Computed values

Q: What does r²SCAN give for Ge2Si3 in R-3m?
A: The electron effective mass m* is 0.26 m₀.

Q: What does PET-OMAD-S (machine-learned potential) give for cubic K3Sb (pressure: 2 GPa)?
A: The V/N is 32.8 Å3/atom.
In the lab, K3Sb (Fm-3m) at ambient pressure shows a volume of 38.29 Å³/atom (diffraction).

Task: estimate the PBE+D3(BJ) result for W4Se5Te3 in P3m1.
Answer: directional harmonic mean hole mass ⟨1/m_h*⟩⁻¹ 1.059 m₀

Q: What does PET-OMat-S (machine-learned potential) give for PdNiSi2 in P21/m?
A: The V/N is 13.6 Å3/atom.

Q: What does GGA-PBEsol give for a sheet of ZrS2?
A: The min. optical phonon freq. at Γ (imag. as negative) is 158.1 cm^-1.

Q: What does GGA-PBE give for Nd2FeHgGe2 in Pnma?
A: The a is 6.921 Å, the b lattice parameter is 4.336 Å and the unit-cell parameter c is 17.60 Å.

Task: estimate the GGA-PBEsol result for YGaN2 in P3m1 (+2.4% biaxial strain in the (0001) plane).
Answer: a 3.604 Å, unit-cell parameter c 5.284 Å, crystal density 5.213 g/cm3, mean NN distance 2.030 Å, min. Y–1NN distance 2.169 Å and longest Y–neighbour distance in the first coordination sphere 2.318 Å

Q: What does GGA-PBEsol give for Ga3AlN4 in Cm (uniaxially strained by +3% along [001], zero transverse strain)?
A: The electron effective mass m* is 0.19 m₀.

Task: estimate the GGA-PBEsol result for Ru2GeSi in P21 (pressure: 3 GPa).
Answer: longest Si–neighbour distance in the first coordination sphere 2.980 Å and change in cell volume -1.341 %

Q: What does PET-OMat-S (machine-learned potential) give for CoPt2Ni in R3m?
A: The V/N is 13.6 Å3/atom.

Task: estimate the LDA result for ScCd3C in Pm-3m (keeping the ScAg3C lattice).
Answer: VRH shear modulus G 44.10 GPa, modulus of elasticity (Hill average) 122.6 GPa, stiffness matrix element C12 139.9 GPa and stiffness matrix element C44 32.35 GPa

Task: estimate the GGA-PBEsol result for B1 InSb ((001) in-plane biaxial strain of +1%).
Answer: density of electronic states g(E) within roughly 0.2 eV on either side of the Fermi level 0.628 states/eV per atom, avg. Fermi velocity v_F 10.05 10⁵ m/s, energy relative to the unstrained structure 2.129 meV/atom and mean in-plane stress σ_∥ (positive = tensile) 1.172 GPa

Task: estimate the LDA result for MgCo2 in P63/mmc (NSP calculation) (remark: doubtful).
Answer: density of electronic states g(E) within roughly 0.4 eV on either side of the Fermi level 1.324 states/eV per atom

Task: estimate the optB86b-vdW result for MnCd2S3 in I-4m2 (remark: doubtful: it includes the strain energy of another functional's geometry).
Answer: heat of formation -0.67 eV/atom

Task: estimate the r²SCAN result for Zn2TeS in Cm.
Answer: V/N 23.7 Å3/atom

Task: estimate the PW91 result for Cd4SeTe3 in P3m1 ((0001) in-plane biaxial strain of +2%).
Answer: electron effective mass m* 0.05 m₀

Q: What does HSE give for MoCl6 in Im-3m?
A: The calculated minimum vertical band gap is 2.430 eV.

Task: estimate the MACE-MPA-0 (machine-learned potential) result for WTaC2 in P4/mmm.
Answer: VRH shear modulus G 160.0 GPa, modulus of elasticity (Hill average) 423.0 GPa, stiffness matrix element C11 612.2 GPa, stiffness matrix element C12 352.1 GPa, stiffness matrix element C13 234.2 GPa and stiffness matrix element C33 700.4 GPa

Task: estimate the MACE-MPA-0 (machine-learned potential) result for cubic SrFeO3.
Answer: V/N 12.1 Å3/atom

Q: What does GGA-PBEsol give for NiRu in R-3m?
A: The V/N is 12.1 Å3/atom.

Q: What does LDA give for CoNiSi4 in R-3m?
A: The V/N is 12.3 Å3/atom.

Task: estimate the CHGNet 0.3.0+D3(BJ) (machine-learned potential) result for TaNb3N4 in Pmm2 (ε_[010] = +3%, uniaxial).
Answer: V/N 10.9 Å3/atom

Q: What does GGA-PBE give for Au6CdZrSe6 in R3?
A: The stiffness matrix element C13 is 20.64 GPa, the stiffness matrix element C33 is 49.47 GPa, the stiffness matrix element C44 is 13.90 GPa, the ν (Hill average) is 0.323, the polycrystalline longitudinal sound velocity is 2.020 km s⁻¹ and the shear sound speed (polycrystalline) is 1.032 km s⁻¹.

Q: What does LDA give for Sc2InGaO6 in R3?
A: The directional harmonic mean hole mass ⟨1/m_h*⟩⁻¹ is 1.972 m₀.

Task: estimate the LDA result for LiHg5O3F5 in R3m (remark: doubtful).
Answer: density of electronic states g(E) within roughly 0.4 eV on either side of the Fermi level 0.105 states/eV per atom

Task: estimate the r²SCAN result for Ti2ZrN3 in P2/m.
Answer: calculated VBM–CBM gap 0.00 eV

Q: What does SevenNet-0 (machine-learned potential) give for PbAl2SnO6 in R32 (remark: without LO-TO splitting)?
A: The highest Γ-point phonon frequency is 723 cm^-1.

Q: What does mBJ give for bixbyite-type Al2O3?
A: The directional harmonic mean hole mass ⟨1/m_h*⟩⁻¹ is 4.118 m₀.

Q: What does MACE-MPA-0 (machine-learned potential) give for Pb2HfTiO6 in R3m?
A: The V/N is 13.7 Å3/atom.

Q: What does MACE-MPA-0 (machine-learned potential) give for W2MoSi6 in C222 (ε_[001] = -0.5%, uniaxial) (remark: without LO-TO splitting)?
A: The highest Γ-point phonon frequency is 438 cm^-1.

Task: estimate the rVV10 result for B6N5P in R32.
Answer: electron effective mass m* 0.71 m₀

Q: What does revTPSS give for SrCu2Sb2 in P4/nmm (+0.5% biaxial strain in the (001) plane)?
A: The density of electronic states g(E) within roughly 0.2 eV on either side of the Fermi level is 0.310 states/eV per atom.